First-principles data

formula & space group & system & method & remark & result & expt. \\
\hline
(10-10) hexagonal BaTaSe3 surface & #194 & - & DFT (PBE) & - & E_surf 0.17 J/m² & - \\
tetragonal KLi3SiO4 & #88 & - & r2SCAN meta-GGA & - & formation energy -2.50 eV per atom & - \\
Si: silicon with 2 Pt and 2 H added, in charge state −2, structure 05c96a & - & - & our DFT code (PBEsol) & - & ΔE vs. initial structure -0.37 eV & - \\
trigonal Na3ErCl6 & #163 & - & r²SCAN+rVV10 & 4f moments left out & total magnetic moment per atom 0.00 μB per atom & - \\
hexagonal RbCuSe & #194 & neutral Se vacancy, at the Se-rich extreme & r2SCAN meta-GGA & - & energy of formation 3.66 eV & - \\
hexagonal Ag5Au3Sn4O12 & #189 & wavelength: 633, thickness: 10 & r2SCAN meta-GGA & - & minimum principal-axis plasma energy ħω_p,min 0.86 eV; plasma frequency anisotropy ω_p,mid/ω_p,max along the principal axes 1; transparency bandwidth above the lowest plasmon energy 1.58 eV; reflectivity at 633 nm 20 %; −ε_1/ε_2 at 633 nm 0.00; lightness L* 53 & - \\
beryllium-doped BAs with a dopant concentration of 10^18.78 cm⁻³, grown at 900 °C and anion share 0.2 & - & - & VASP (PBEsol) & - & decimal logarithm of the hole number density per cubic centimetre 18.78; acceptor level measured from the valence-band edge 0.0454 eV; dopant supersaturation -0.458 eV & - \\
cubic LiLu2Os & #225 & - & r2SCAN meta-GGA & - & ρ 11.84 g/cm³; energy of cohesion 4.89 eV per atom; electronic density of states at the Fermi level N(E_F) 0.617 per eV per atom & - \\
tetragonal U3Si2 & #127 & - & r2SCAN meta-GGA & - & maximum magnetic moment on an individual atom 2.13 μB; spontaneous magnetization 0.00 T; magnitude of the spin polarization at the Fermi level 0.0 %; FM stabilisation energy against the most favourable competing order -21 meV per magnetic atom & - \\
trigonal TlAs2O6 & #162 & - & HSE06 hybrid DFT & - & calculated direct band gap 2.58 eV & - \\
rhombohedral Ba2CuO2Cl & #166 & - & r2SCAN meta-GGA & - & total magnetic moment per atom 0.00 μB per atom & - \\
Mg2Ga & I4/mmm & - & r2SCAN meta-GGA & - & formation energy -0.07 eV per atom & Mg2Ga (P-62c): formation enthalpy -27.2 kJ/mol (derived from measured fusion and liquid mixing enthalpies, fusion and mixing calorimetry) \\
cubic AcAlO3 & #221 & compare: mixture & RPBE & - & volume calculated with the RPBE functional 12.01 A^3/atom; RPBE enthalpy of formation ΔH_f at 0 K -3.039 eV per atom & - \\
hexagonal Ca2CuCd2P3 & #194 & - & HSE06 hybrid DFT & - & calculated direct band gap 1.49 eV & - \\
niobium-doped MoTe2 containing 10 mol% MoSe2, with a dopant concentration of 10^20.2 cm⁻³, after growth in 10^−0.5 bar of hydrogen at 800 °C and anion share 0.6 followed by annealing at 650 °C & - & - & VASP (PBEsol with hybrid band edges) & in holes, at the solubility limit & log10 of the doping limit per cubic centimeter 21.06 & - \\
monoclinic Cu2Al2SeS3 & #5 & - & HSE06+D3 & - & atomic volume 18.6 A^3/atom & - \\
BMe2Cl, 100 °C & - & - & our DFT code (PBE-D3) & - & TS energy on the oxide surface 0.15 eV; energy of reaction on the oxide -0.37 eV; common logarithm of the selectivity for the oxide surface -3.60; log₁₀(exposure to coat the hole/(Pa·s)) 1.38 & - \\
Bi2WO6 & Aea2 & - & r2SCAN meta-GGA & - & atomic volume 13.9 A^3/atom & Bi2WO6 (Pca21): volume 13.53 Å³/atom (296 K, diffraction) \\
rhombohedral ScIr4In4 & #166 & - & r2SCAN meta-GGA & - & total magnetic moment per atom 0.00 μB per atom & - \\
tetragonal LaLuGe & #129 & - & r²SCAN+rVV10 & - & atomic volume 27.1 A^3/atom & - \\
trigonal Li4Si2S3 & #164 & - & r2SCAN meta-GGA & - & calculated bandgap energy 1.34 eV & - \\
orthorhombic NaOH & #57 & - & PET-MAD corrected by r²SCAN, by classical dynamics & an upper limit & log10 Na self-diffusivity (or upper limit) in MD simulations with a DFT-corrected force field at T = 600 K and 2% Na-site vacancy concentration -6.79 cm²/s; log₁₀ σ_Na (ionic, 600 K, 2% of Na sites vacant, value or upper limit) -1.81 log₁₀ of S/cm & - \\
monoclinic NaInW2O8 & #13 & - & r2SCAN meta-GGA & - & calculated direct band gap 3.75 eV & - \\
(101) orthorhombic KRhGe surface & #62 & - & r2SCAN meta-GGA & - & electron work function 2.57 eV & - \\